DFT results

According to DFT-PBE, IrCoSi4 (R-3m) (remark: doubtful: it includes the strain energy of another functional's geometry) has a heat of formation of -0.44 eV atom⁻¹.
According to PBE+D3(BJ), 1T-PtSe2 (P-3m1) has a heat of formation of -0.38 eV atom⁻¹.
At the DFT-PBEsol level, BaAu5 (P6/mmm) shows a heat of formation of -0.29 eV atom⁻¹.
According to DFT (LDA), monoclinic KO3Cl has a heat of formation of -1.00 eV atom⁻¹. When KO3Cl (P21/m) is measured, the formation enthalpy is -397.73 kJ/mol, or -0.82444 eV/atom (298.15 K).
At the SCAN level, chalcopyrite CuTlSe2 (remark: doubtful: it includes the strain energy of another functional's geometry) shows a heat of formation of -0.25 eV atom⁻¹. Experimentally, it has a formation enthalpy of -98 kJ/mol (at 298 K, by electromotive force measurements).
At the PET-OMAD-S (machine-learned potential) level, TiNbC (P3m1) shows a heat of formation of -0.64 eV atom⁻¹.
At the DFT-PBEsol level, Ga3Al5Sb3As5 (Cm) (remark: doubtful: it includes the strain energy of another functional's geometry) shows a heat of formation of -0.26 eV atom⁻¹.
According to DFT-PBEsol, Hf2Zr4Ni3Pt3Ge6 (P-4m2) has a heat of formation of -0.90 eV atom⁻¹.
According to LAK, Na2MoO4 (Fd-3m) has a heat of formation of -2.37 eV atom⁻¹. In experiments on it, the formation enthalpy is -1469 kJ/mol (298 K, Barin's thermochemical tables).
According to DFT-r2SCAN, Sn3Ge5Si4C4 (Cm) has a heat of formation of 0.24 eV atom⁻¹.
According to LAK, HfSnTe3S (Pm) (remark: doubtful: it includes the strain energy of another functional's geometry) has a heat of formation of -0.62 eV atom⁻¹.
At the PET-OMAD-S (machine-learned potential) level, Ga3Al2As4Sb (Imm2) shows a heat of formation of -0.29 eV atom⁻¹.